First-principles data

When NaBC<sub>7</sub> [Pmm2] is calculated with r2SCAN meta-GGA, the particle flatness (Wulff model) is 6.45, the dominant facet family's share of the equilibrium crystal shape (ECS) area is 67 %, the weighted surface energy of the Wulff shape is 0.94 J m⁻² and the formation energy of a 5 nm nanoparticle is 0.055 eV per atom.
We ran r2SCAN meta-GGA on Ti<sub>3</sub>Ba<sub>6</sub>Te<sub>2</sub>O<sub>18</sub> [R-3m] and found that its magnetization M is 0.0 Bohr magnetons per atom.
When Al<sub>2</sub>Pt<sub>2</sub>Ca [I4/mmm] (elements: metals) is calculated with r2SCAN meta-GGA, the minimum site-exchange energy of two unlike atoms is 2.10 eV.
When V<sub>5</sub>Ag<sub>8</sub>Na<sub>2</sub>Rb<sub>5</sub>O<sub>20</sub> [I-4] is calculated with r2SCAN+rVV10, the ρ is 5.14 g/cm³, the ΔE vs. competing phases is 20 meV/atom and the crystal binding energy relative to isolated atoms is 4.62 eV per atom.
We ran r2SCAN+rVV10 on GaInAs<sub>2</sub> [Pca2<sub>1</sub>] and found that its formation energy from the elements is -0.4 eV per atom.
When GaSr<sub>3</sub>NaAs<sub>2</sub>Te<sub>2</sub> [P2<sub>1</sub>/c] is calculated with HSE06 hybrid DFT, the calculated VBM–CBM gap is 1.8 eV.
We ran r2SCAN meta-GGA on Al<sub>4</sub>ThC<sub>4</sub> [I4] and found that its ΔE vs. competing phases is -28 meV/atom.
We ran r2SCAN meta-GGA on Cu<sub>3</sub>Pt<sub>2</sub>Na [P6/mmm] and found that its K<sub>0</sub> is 128 GPa.
We ran band alignment in G0W0 (on r2SCAN's bands) on the (001) surface plane of Al<sub>2</sub>Y<sub>2</sub>SrO<sub>7</sub> [I4/mmm] (remark: from the mean of two faces 2.1 eV apart) and found that its G₀W₀ ionization energy (IE) of the lowest-energy facet is 6.64 eV and its depth of the G0W0 conduction band minimum below the vacuum level at the most stable surface is 0.31 eV.
When Hf<sub>2</sub>RbP<sub>3</sub> [P-3m1] is calculated with r2SCAN meta-GGA, the magnetization M is 0.0 Bohr magnetons per atom.
When Ta3VP4 [P63/mmc] is calculated with r2SCAN meta-GGA, the magnetization M is 0.0 Bohr magnetons per atom.
When cadmium tin arsenide [Pbam] is calculated with GGA-PBEsol, the K<sub>0</sub> is 18 GPa.
When the (001) surface plane of Os<sub>2</sub>Te<sub>3</sub>Se [P2<sub>1</sub>] is calculated with r2SCAN meta-GGA, the ionization potential is 4.9 eV.
When HfIn<sub>2</sub>Br<sub>6</sub> [Fm-3m] is calculated with HSE06 with spin-orbit coupling, the calculated VBM–CBM gap is 3.8 eV.
We ran r2SCAN meta-GGA on InCu<sub>2</sub>Th [Fm-3m] and found that its shear elastic modulus is 33 GPa and its modulus of elasticity is 89 GPa.
We ran r2SCAN+U on Bi<sub>7</sub>Ba<sub>7</sub>O<sub>18</sub> [P-1] and found that its magnetization M is 0.0 Bohr magnetons per atom.
We ran r2SCAN meta-GGA on VMnCuO<sub>4</sub> [Cmcm] and found that its cell volume per atom is 11 Å³ per atom. When it is measured, the volume is 11.67 Å³/atom (293 K, diffraction).
We ran HSE06 hybrid DFT on MnSiN2 [Pna21] and found that its cell volume per atom is 11 Å³ per atom. In the lab, MnSiN2 (Pna21) shows a volume of 10.83 Å³/atom (diffraction).
We ran r2SCAN meta-GGA on the (010) surface plane of Ga<sub>2</sub>ZnTa [Cmmm] and found that its surface energy is 1.4 J m⁻².
When In<sub>3</sub>TaBa<sub>6</sub>P<sub>8</sub> [P1] is calculated with a learned potential, on a structure that the potential relaxed and DFT didn't, the V<sub>MLIP</sub> (MLIP-relaxed geometry, not DFT-relaxed) is 29.02 Å³ per atom, the energy of formation ΔE<sub>f</sub> from a machine-learned interatomic potential at the geometry optimized with that potential rather than DFT is -0.935 eV per atom and the ML-potential decomposition energy (negative if stable, structure relaxed by the potential and not by DFT) is 100 meV/atom.
We ran r2SCAN meta-GGA on InAuHf [P6<sub>3</sub>mc] and found that its formation energy from the elements is -0.4 eV per atom.
When BeNiFeSi [F-43m] is calculated with r2SCAN meta-GGA, the calculated VBM–CBM gap is 0.0 eV.
When Ir<sub>4</sub>Ge<sub>3</sub>B [Pm] (slab: large) is calculated with r2SCAN meta-GGA, the H<sub>2</sub>O adsorption energy (r2SCAN) is -0.56 eV and the NH<sub>3</sub> adsorption energy (r2SCAN) is -1.25 eV.
We ran r2SCAN+rVV10 on PrC₁₂Br₂ [Pmm2] and found that its cell volume per atom is 14 Å³ per atom.
We ran r2SCAN meta-GGA on the (130) surface of Sc5Ir4Ga [P4/m] and found that its E<sub>vac</sub> − E<sub>F</sub> is 4.0 eV.
We ran r2SCAN+rVV10 on SnNaP [R-3m] and found that its cell volume per atom is 24 Å³ per atom.
We ran r2SCAN meta-GGA on Ga<sub>2</sub>Cu<sub>3</sub>Rh<sub>3</sub>Ca<sub>4</sub> [R-3m] and found that its formation energy from the elements is -0.4 eV per atom.
We ran r2SCAN meta-GGA on dimolybdenum phosphide [Pnnm] and found that its magnetization M is 0.0 Bohr magnetons per atom.
We ran HSEsol on rock-salt lead selenide and found that its calculated lowest direct bandgap is 0.55 eV, its ρ is 8.39 g/cm³ and its ΔE vs. competing phases is -320 meV/atom. Experimentally, it has a smallest direct gap of 0.29 eV (rocksalt, 300 K) and a density of 8.15 g/cm³ (cubic).
When PtZr [P4/nmm] is calculated with r2SCAN meta-GGA (remark: the magnetic order is undecided), the magnetization M is 0.3 Bohr magnetons per atom.
When Be<sub>2</sub>CuPt [P2<sub>1</sub>] is calculated with r2SCAN meta-GGA, the magnetization M is 0.0 Bohr magnetons per atom.
When Lu2Mg5O8 [I4/mmm] is calculated with r2SCAN meta-GGA, the calculated VBM–CBM gap is 4.4 eV.